First-principles data

compound	symmetry	case	theory	remark	result	observed
Si3GeN4O2	P1	-	GGA-PBEsol	-	Debye temperature derived from elastic moduli 716.1 K	-
AsP	-	neutral phosphorus vacancy defect (VP) (site 2 of 3) in a sheet, 36-atom simulation cell, P-rich chemical potentials	GGA-PBE	doubtful: it includes the strain energy of another functional's geometry	defect formation energy 0.9 eV	-
InAl2As3	P3m1	neutral Al vacancy (site 2 of 2), 24-atom cell, from the pure elements	LDA	doubtful	defect formation energy 3.1 eV	-
rock-salt indium mononitride	-	(001) surface plane, slab thickness = 9.3 Å	r²SCAN	doubtful	E_vac − EF 4.3 eV	-
AlB3N2P2	#8	(010) surface plane, slab thickness = 7.6 Å	rSCAN	-	theoretical direct gap Eg,dir 1.281 eV	-
Ag2Ru	#225	-	GGA-PBE	-	density of states at the Fermi level 0.421 states/eV per atom; mean Fermi velocity ⟨vF⟩ 2.646 10⁵ m/s; spin polarization P close to the Fermi level -44.82 %; maximum local spin moment 1.682 μB	-
2H-SiC	P63mc	P substituting for C, 1 in 24	SCAN	-	theoretical widest band gap in the vicinity of the Fermi level 2.383 eV; theoretical E_LUMO − E_HOMO 0.000 eV	undoped SiC (2H, P63mc): band gap 3.3 eV (298 K, indirect, approximate)
Co2CSe	#31	(100) surface plane, slab thickness = 5.6 Å	MACE-MPA-0 (machine-learned potential)	-	surface energy 0.6 J/m²	-
B27-titanium monoboride	-	(001) surface plane, slab thickness = 9.0 Å	GGA-PBE	-	electronic DOS in a window of about ±0.2 eV centered on the Fermi energy 0.710 states/eV per atom	-
FeAgAs	#129	(001) surface plane, slab thickness = 12.0 Å	r²SCAN	doubtful	electronic DOS in a window of about ±0.2 eV centered on the Fermi energy 0.443 states/eV per atom	-
In3GaN4	P-43m	Pb substituting for In, 1 in 12	optB88-vdW	doubtful: it includes the strain energy of another functional's geometry	energy of substitution 1.8 eV	-
ordered Cd0.5Zn0.5Se	#160	neutral cadmium self-interstitial (Cd_{i}), supercell of 28 atoms	HSE06@PBE	-	theoretical widest band gap in the vicinity of the Fermi level 0.983 eV; theoretical E_LUMO − E_HOMO 0.983 eV	undoped Cd0.5Zn0.5Se (alloy, F-43m): band gap 2.1 eV (experimental value quoted from Adachi's 2009 compilation)
TaNb3	Fm-3m	-	LDA	-	electronic DOS in a window of about ±0.2 eV centered on the Fermi energy 1.518 states/eV per atom; mean Fermi velocity ⟨vF⟩ 5.207 10⁵ m/s	-
ordered PbS0.5Se0.5	#156	neutral selenium on the sulfur site (SeS), vs. pure elements, 36 atoms/cell	SCAN	doubtful: it includes the strain energy of another functional's geometry	defect formation energy 0.0 eV	-
tetragonal platinous sulfide	-	(101) surface plane, slab thickness = 9.0 Å	PET-OMat-S (machine-learned potential)	-	surface energy 0.8 J/m²	-
NbTiN2	#187	(11-20) surface plane, slab thickness = 8.7 Å	r²SCAN	doubtful: it includes the strain energy of another functional's geometry	surface energy 2.8 J/m²	-
Ge2Si	Cm	Mn substituting for Si, 1 in 10	PET-OMat-S (machine-learned potential)	-	energy of substitution 1.7 eV	-
GeBi2Te4	-	neutral bismuth on the tellurium site (BiTe) (6-fold site) in a sheet, supercell of 28 atoms at an in-plane biaxial strain of +1%, chemical potentials of the pure elements	PW91	doubtful: it includes the strain energy of another functional's geometry	defect formation energy 1.4 eV	-
SnCuO2	#99	ultrathin sheet, 2-layer slab	vdW-DF2	-	theoretical VBM–CBM gap 0.0 eV	-
1T-SnSSe	-	ultrathin sheet, 2-layer slab	r2SCAN+rVV10	-	cleavage energy Ecl 0.3 J/m²	-
BiIn2Ag3O6	#12	-	PBE+D3(BJ)	doubtful: it includes the strain energy of another functional's geometry	enthalpy of formation -1.0 eV atom⁻¹	-
W2Ta	#164	(10-10) surface plane, slab thickness = 15.8 Å	GGA-PBEsol	doubtful: it includes the strain energy of another functional's geometry	surface energy 3.7 J/m²	-
KICl2 (potassium iododichloride)	#14	neutral chlorine on the iodine site (ClI) (3-fold site), vs. pure elements, 32 atoms/cell	GGA-PBE	doubtful: it includes the strain energy of another functional's geometry	defect formation energy 0.4 eV	-
Pt2Mo	#71	(001) surface plane, slab thickness = 12.4 Å	PET-OMat-S (machine-learned potential)	-	surface energy 2.1 J/m²	-
FeCr	#221	-	GGA-PBE	doubtful	ΔH_mix from the Im-3m end members Cr and Fe 184.6 meV atom⁻¹	-
Co2VTiSi2	#11	-	GGA-PBE	-	electronic DOS in a window of about ±0.4 eV centered on the Fermi energy 0.792 states/eV per atom	-
Be2HgCdS4	#156	(11-20) surface plane, slab thickness = 5.6 Å	PBE+D3(BJ)	-	electron affinity χ 3.5 eV	-
AlSc2YN4	#25	-	PET-OMat-S (machine-learned potential)	doubtful: the cell and its end members may not have kept one structure	mixing energy relative to YSc3N4 and YAl3N4 in the Pmmm structure 64.74 meV atom⁻¹	-
MoWS2Se2	#6	rhenium-for-molybdenum substitution (ReMo) (site 2 of 2), Re doping level: 25%	GFN1-xTB (tight binding)	-	theoretical widest band gap in the vicinity of the Fermi level 0.659 eV; theoretical E_LUMO − E_HOMO 0.000 eV	MoWS2Se2 (alloy, P63/mmc): optical gap 1.74 eV (nanostructure, UV-Vis absorbance)
ceria (ceric oxide)	-	-	TPSS	doubtful: it includes the strain energy of another functional's geometry	enthalpy of formation -3.5 eV atom⁻¹	formation enthalpy -258.8 kcal/mol (cerianite)
zinc-blende cadmium(II) telluride	-	(110) surface plane, slab thickness = 7.0 Å	HSE	-	theoretical VBM–CBM gap 2.3 eV	bulk CdTe (sphalerite, F-43m): band gap 1.5 eV (at Γ)
In3As2Sb	#156	(11-20) surface plane, slab thickness = 6.6 Å	HSE03	-	electron affinity χ 4.4 eV	-